Computed values

WC gives tetragonal magnesium zinc oxide MgZn2O3 [#119] a ΔH_f of -1.9 eV atom⁻¹. r2SCAN+SOC gives tetragonal LaPd2Ga2 intermetallic [#139] (remark: doubtful: it includes the strain energy of another functional's geometry) a ΔH_f of -0.8 eV atom⁻¹. LDA predicts that hexagonal KSnBi intermetallic [#186] has a ΔH_f of -0.3 eV atom⁻¹. PBEsol predicts that trigonal tantalum niobium germanide TaNbGe [#156] has a ΔH_f of 0.0 eV atom⁻¹. PBEsol gives tetragonal hafnium tantalum carbide HfTaC2 [#123] (1/1 SL) a ΔH_f of -0.9 eV atom⁻¹. PBE predicts that tetragonal indium aluminum phosphide In3AlP4 [#115] has a ΔH_f of -0.3 eV atom⁻¹. PBEsol predicts that trigonal InAuPtSn intermetallic [#156] has a ΔH_f of -0.4 eV atom⁻¹. PBE gives hexagonal tungsten vanadium carbide WVC2 [#187] a ΔH_f of -0.2 eV atom⁻¹. PBEsol gives tetragonal lanthanum ruthenium silicide LaRuSi [#129] a ΔH_f of -0.8 eV atom⁻¹. PBEsol gives Mg2Zn [Fm-3m] a ΔH_f of 0.1 eV atom⁻¹. PET-OMat-S (machine-learned potential) gives trigonal AgNiAl3 intermetallic [#156] a ΔH_f of -0.3 eV atom⁻¹. PBE gives trigonal indium gallium aluminum phosphide InGaAlP3 [#156] (remark: doubtful: it includes the strain energy of another functional's geometry) a ΔH_f of -0.4 eV atom⁻¹. Experimentally, ZnS (phase not stated) has a formation enthalpy of -205.98 kJ/mol (298.15 K). PBE+D3(BJ) gives rock-salt ZnS [Fm-3m] a ΔH_f of -0.6 eV atom⁻¹. rVV10 gives gamma-CuTi-type ZrAg a ΔH_f of -0.1 eV atom⁻¹. LAK gives half-Heusler YAuPb (remark: doubtful: it includes the strain energy of another functional's geometry) a ΔH_f of -0.6 eV atom⁻¹. Experimentally, Rb2PtCl6 (Fm-3m) has a formation enthalpy of -1.4344 eV/atom (298 K). PBEsol gives vacancy-ordered double perovskite rubidium hexachloroplatinate [#225] a ΔH_f of -1.3 eV atom⁻¹. PBEsol gives K4CdSb2 [R-3m] a ΔH_f of -0.4 eV atom⁻¹. PBEsol gives trigonal calcium aluminum germanide CaAl2Ge2 [#164] a ΔH_f of -0.4 eV atom⁻¹. PBEsol gives tetragonal vanadium tungsten carbide VWC [#119] a ΔH_f of -0.2 eV atom⁻¹. r²SCAN predicts that TaCoCuAl [P4mm] has a ΔH_f of -0.2 eV atom⁻¹. Experiment gives LaZn5 (P6/mmm) a formation enthalpy of -188 kJ/mol (give or take 0.039, at 298 K, by solution calorimetry in tin). r²SCAN gives hexagonal LaZn5 intermetallic [#191] a ΔH_f of -0.3 eV atom⁻¹. PET-OMAD-S (machine-learned potential) gives Ta2NbRu3 [P4/mmm] a ΔH_f of -0.3 eV atom⁻¹. Experimentally, PdIn (Pm-3m) has a formation enthalpy of -122.8 kJ/mol (powder, 320 K, liquid-tin solution calorimetry). PBE gives cubic PdIn intermetallic [#221] a ΔH_f of -0.5 eV atom⁻¹. PBE gives tetragonal NbAl2Ir intermetallic [#123] a ΔH_f of -0.5 eV atom⁻¹.